DFT results

| formula | space group | measured | theory | shear modulus [GPa] | Young's modulus [GPa] |
|---|---|---|---|---|---|
| 3C-SiC | F-43m | shear modulus = 192 GPa (zinc blende (3C, beta), quoted earlier experiment), Young's modulus = 430 GPa (β, cubic) | DFT (r2SCAN) | 203 | 470 |
| tetragonal Gd2Pd2In intermetallic | No. 127 | - | DFT (r2SCAN) | 34 | 91 |